Simulation summary

## ScAu4 (I4/m), element: Au
PBEsol, harmonic results
lowest non-acoustic phonon frequency at Γ using the PBEsol functional (negative values denote imaginary modes): 78 cm^-1
highest zone-centre vibrational frequency in PBEsol neglecting LO–TO splitting: 221 cm^-1
PBEsol frequency of the softest cell-doubling mode (negative values denote imaginary modes): 53 cm^-1
PBEsol frequency of the most unstable phonon mode (negative, or 0 if no mode is unstable): 0 cm^-1
maximum phonon frequency (PBEsol): 233 cm^-1
centroid of the PBEsol phonon density of states: 117 cm^-1

## ReGe2 (rhenium germanide) (I4/mmm, #139), element: Ge
PBEsol, harmonic results
lowest non-acoustic phonon frequency at Γ using the PBEsol functional (negative values denote imaginary modes): 155 cm^-1
highest zone-centre vibrational frequency in PBEsol neglecting LO–TO splitting: 258 cm^-1
PBEsol frequency of the softest cell-doubling mode (negative values denote imaginary modes): -53 cm^-1
PBEsol frequency of the most unstable phonon mode (negative, or 0 if no mode is unstable): -53 cm^-1
maximum phonon frequency (PBEsol): 262 cm^-1

## Al3VO7 (aluminum vanadium oxide) (R3m, #160)
PBEsol, harmonic results
lowest non-acoustic phonon frequency at Γ using the PBEsol functional (negative values denote imaginary modes): 25 cm^-1
highest zone-centre vibrational frequency in PBEsol neglecting LO–TO splitting: 1041 cm^-1
PBEsol frequency of the softest cell-doubling mode (negative values denote imaginary modes): 61 cm^-1
PBEsol frequency of the most unstable phonon mode (negative, or 0 if no mode is unstable): 0 cm^-1
maximum phonon frequency (PBEsol): 1085 cm^-1
centroid of the PBEsol phonon density of states: 452 cm^-1

## cubic O3Re
PBEsol, harmonic results
lowest non-acoustic phonon frequency at Γ using the PBEsol functional (negative values denote imaginary modes): 367 cm^-1
highest zone-centre vibrational frequency in PBEsol neglecting LO–TO splitting: 716 cm^-1
PBEsol frequency of the softest cell-doubling mode (negative values denote imaginary modes): 63 cm^-1
PBEsol frequency of the most unstable phonon mode (negative, or 0 if no mode is unstable): 0 cm^-1
maximum phonon frequency (PBEsol): 1002 cm^-1
centroid of the PBEsol phonon density of states: 419 cm^-1

## ZrNiAl intermetallic (P-62m, #189)
PBEsol, harmonic results
lowest non-acoustic phonon frequency at Γ using the PBEsol functional (negative values denote imaginary modes): 144 cm^-1
highest zone-centre vibrational frequency in PBEsol neglecting LO–TO splitting: 334 cm^-1
PBEsol frequency of the softest cell-doubling mode (negative values denote imaginary modes): -29 cm^-1
PBEsol frequency of the most unstable phonon mode (negative, or 0 if no mode is unstable): -29 cm^-1
maximum phonon frequency (PBEsol): 368 cm^-1

## Bi2Sb (P-3m1)
PBEsol, harmonic results
lowest non-acoustic phonon frequency at Γ using the PBEsol functional (negative values denote imaginary modes): 86 cm^-1
highest zone-centre vibrational frequency in PBEsol neglecting LO–TO splitting: 123 cm^-1
PBEsol frequency of the softest cell-doubling mode (negative values denote imaginary modes): -90 cm^-1
PBEsol frequency of the most unstable phonon mode (negative, or 0 if no mode is unstable): -90 cm^-1
maximum phonon frequency (PBEsol): 124 cm^-1

## BaTl2In2 intermetallic (I4/mmm, #139), element: Ba
PBEsol, harmonic results
lowest non-acoustic phonon frequency at Γ using the PBEsol functional (negative values denote imaginary modes): 25 cm^-1
highest zone-centre vibrational frequency in PBEsol neglecting LO–TO splitting: 157 cm^-1
PBEsol frequency of the softest cell-doubling mode (negative values denote imaginary modes): 22 cm^-1
PBEsol frequency of the most unstable phonon mode (negative, or 0 if no mode is unstable): 0 cm^-1
maximum phonon frequency (PBEsol): 163 cm^-1
centroid of the PBEsol phonon density of states: 73 cm^-1

## CGe2 (I41/amd, #141), element: Ge
PBEsol, harmonic results
lowest non-acoustic phonon frequency at Γ using the PBEsol functional (negative values denote imaginary modes): 54 cm^-1
highest zone-centre vibrational frequency in PBEsol neglecting LO–TO splitting: 593 cm^-1
PBEsol frequency of the softest cell-doubling mode (negative values denote imaginary modes): 53 cm^-1
PBEsol frequency of the most unstable phonon mode (negative, or 0 if no mode is unstable): 0 cm^-1
maximum phonon frequency (PBEsol): 598 cm^-1
centroid of the PBEsol phonon density of states: 316 cm^-1

## LiNiO2 (lithium nickel oxide) (C2/m, #12)
PBEsol, harmonic results
lowest non-acoustic phonon frequency at Γ using the PBEsol functional (negative values denote imaginary modes): 229 cm^-1
highest zone-centre vibrational frequency in PBEsol neglecting LO–TO splitting: 560 cm^-1
PBEsol frequency of the softest cell-doubling mode (negative values denote imaginary modes): 77 cm^-1
PBEsol frequency of the most unstable phonon mode (negative, or 0 if no mode is unstable): 0 cm^-1
maximum phonon frequency (PBEsol): 611 cm^-1
centroid of the PBEsol phonon density of states: 350 cm^-1
experiment: LiNiO2 (R-3m): highest zone-centre phonon = 545 cm⁻¹ (powder, Raman scattering)

## Zr7B10N2 (R-3m)
PBEsol, harmonic results
lowest non-acoustic phonon frequency at Γ using the PBEsol functional (negative values denote imaginary modes): 86 cm^-1
highest zone-centre vibrational frequency in PBEsol neglecting LO–TO splitting: 779 cm^-1
PBEsol frequency of the softest cell-doubling mode (negative values denote imaginary modes): 44 cm^-1
PBEsol frequency of the most unstable phonon mode (negative, or 0 if no mode is unstable): 0 cm^-1
maximum phonon frequency (PBEsol): 785 cm^-1
centroid of the PBEsol phonon density of states: 459 cm^-1

## TlCa2SbTe4 (Cmmm)
PBEsol, harmonic results
lowest non-acoustic phonon frequency at Γ using the PBEsol functional (negative values denote imaginary modes): 36 cm^-1
highest zone-centre vibrational frequency in PBEsol neglecting LO–TO splitting: 192 cm^-1
PBEsol frequency of the softest cell-doubling mode (negative values denote imaginary modes): 25 cm^-1
PBEsol frequency of the most unstable phonon mode (negative, or 0 if no mode is unstable): 0 cm^-1
maximum phonon frequency (PBEsol): 192 cm^-1
centroid of the PBEsol phonon density of states: 98 cm^-1

## LiZnGa intermetallic (P-6m2, #187)
PBEsol, harmonic results
lowest non-acoustic phonon frequency at Γ using the PBEsol functional (negative values denote imaginary modes): 61 cm^-1
highest zone-centre vibrational frequency in PBEsol neglecting LO–TO splitting: 295 cm^-1
PBEsol frequency of the softest cell-doubling mode (negative values denote imaginary modes): 41 cm^-1
PBEsol frequency of the most unstable phonon mode (negative, or 0 if no mode is unstable): 0 cm^-1
maximum phonon frequency (PBEsol): 377 cm^-1
centroid of the PBEsol phonon density of states: 182 cm^-1